DFT results

Formula & Space group & System & Theory & Remark & Result & experimental value \\
\hline
CeNaS$_2$ & R$\bar{3}$m & - & PBEsol+SOC & - & magnetic moment 0.24 μB/atom & - \\
Ga$_2$In$_2$S$_5$Se & C2 & - & LAK & - & calculated band gap 1.10 eV & - \\
Al$_2$AsIn$_2$P$_3$ & P3m1 & - & GGA-PBEsol & - & min. optical phonon freq. at Γ (imag. as negative) 41.53 cm^-1 & - \\
LaLuS$_2$ & R3m & - & AM05 & - & atomic volume 21.8 Å³/atom & - \\
VNi & P4/mmm & - & LDA & without LO-TO splitting & highest optical phonon frequency at Γ 291 cm^-1 & - \\
hexagonal close-packed Ru & - & uniaxial strain ε = +1.5% along [0001] & GGA-PBEsol & - & average DOS within approximately ±0.2 eV of the Fermi level 0.799 states/eV per atom; Fermi velocity averaged over the Fermi surface 6.567 10⁵ m/s; tension-positive uniaxial stress 9.128 GPa & - \\
Mg5STe4 & R3m & - & r²SCAN & - & min. optical phonon freq. at Γ (imag. as negative) 28.65 cm^-1 & - \\
Si & Pbam & - & PET-OMAD-S (machine-learned potential) & - & atomic volume 20.8 Å³/atom & Si (Fd-3m): volume = 20.02 Å³/atom (298 K, diffraction) \\